DFT results

evGW0@PBEsol predicts that Ca2AlNS2 (Cmc21) has a calculated minimum direct band gap of 4.724 eV.
HSE06 predicts that orthorhombic ordered Mg₀.₄Hg₀.₄Zn₀.₂Se (Imm2) (at the lattice parameters of Mg₂Cd₂ZnSe₅) has a calculated minimum direct band gap of 1.631 eV.
HSE06 gives monoclinic ordered ScGa₂Al₀.₅In₀.₅O₆ (C2) (-2% [100] uniaxial strain) a calculated minimum direct band gap of 4.551 eV.
PBEsol predicts that orthorhombic Cu₂HgGeS₄ (Pmn2₁) (under an applied pressure of 12 GPa) has a calculated minimum direct band gap of 0.508 eV. As measured, Cu2HgGeS4 (high-temperature orthorhombic, Pmn21) at ambient pressure has a band gap of 1.6 eV.
WC gives MgZnTe2O8 (P2) a calculated minimum direct band gap of 1.372 eV.
DD-r2SCANH gives C10H6Cl2N2S2 (P-1) (at 2 GPa) a calculated minimum direct band gap of 4.355 eV.
r2SCANh gives Cu2ZnGeSe4 (Pmn21) (+0.8% biaxial strain in the (100) plane) a calculated minimum direct band gap of 0.798 eV. Experimentally, unstrained Cu2ZnGeSe4 (I-4) has a band gap of 1.38 eV (powder, diffuse reflectance).
TASK gives Na2CO3 (P21/m) a calculated minimum direct band gap of 6.494 eV.
HSE06@PBE gives trigonal Rb₃Cl₂Br (P-3m1) (at the lattice parameters of K₃Cl₂Br) a calculated minimum direct band gap of 6.129 eV.
PBEsol0 predicts that LiSr2CuO4 (P4/mmm) has a calculated minimum direct band gap of 3.289 eV.
HSE06 predicts that cubic ReSTe (F-43m) has a calculated minimum direct band gap of 1.165 eV, an arithmetic mean of the Voigt and Reuss shear moduli of 52.41 GPa, an aggregate Young's modulus Y (VRH) of 130.0 GPa, an elastic constant C11 of 143.1 GPa, an elastic constant C12 of 53.64 GPa and an elastic constant C44 of 58.28 GPa.
MS0 predicts that rhombohedral YAl₃B₄O₁₂ (R32) (under an applied pressure of 16 GPa) has a calculated minimum direct band gap of 6.435 eV. As measured, YAl3B4O12 (R32) at ambient pressure has an optical gap of 7.29 eV (vacuum-ultraviolet transmission cutoff).
HSE06 predicts that Mg3Hg3Se4Te2 (P3m1) has a calculated minimum direct band gap of 0.371 eV.
CAM-B3LYP gives triclinic C₅H₅BrNO₄Re (P-1) (under an applied pressure of 2 GPa) a calculated minimum direct band gap of 7.160 eV.
rVV10 predicts that monoclinic GeH₂Br₂ (C2/m) has a calculated minimum direct band gap of 2.538 eV.
LDA gives hexagonal NaScTe₂ (P6₃/mmc) a calculated minimum direct band gap of 1.014 eV.
DD-r2SCANH predicts that monoclinic C₄HN₅ (P2₁/c) has a calculated minimum direct band gap of 6.897 eV.
M06-HF predicts that C18H4I4N4S4 (P-1) has a calculated minimum direct band gap of 7.248 eV.
vdW-DF3-opt1 predicts that orthorhombic C₄H₆N₂Te₂Ge (Pmmn) (under an applied pressure of 4 GPa) has a calculated minimum direct band gap of 1.872 eV.
rSCAN gives hexagonal ordered Mo₀.₅W₀.₅STe (P-6m2) (remark: doubtful: the gap is so narrow that the bands may be crossed or inverted) a calculated minimum direct band gap of 0.319 eV.
GW (G0W0@r2SCAN) gives orthorhombic BaSi2 (Pnma) a calculated minimum direct band gap of 1.576 eV. In the lab, BaSi2 (Pnma) shows a smallest direct gap of 1.39 eV (film, 500 nm, 295 K, direct absorption edge from photocurrent spectrum).
HSE06+D3 gives monoclinic C₂H₆Hg (P2₁/c) a calculated minimum direct band gap of 5.350 eV.
rev-vdW-DF2 gives HfNI (P4/nmm) (on the lattice of UNI) a calculated minimum direct band gap of 1.862 eV.
HSE06 gives hexagonal InN (P6₃/mmc) a calculated minimum direct band gap of 0.325 eV. Measurements on InN (P63mc) find a band gap of 0.7 eV (photoluminescence).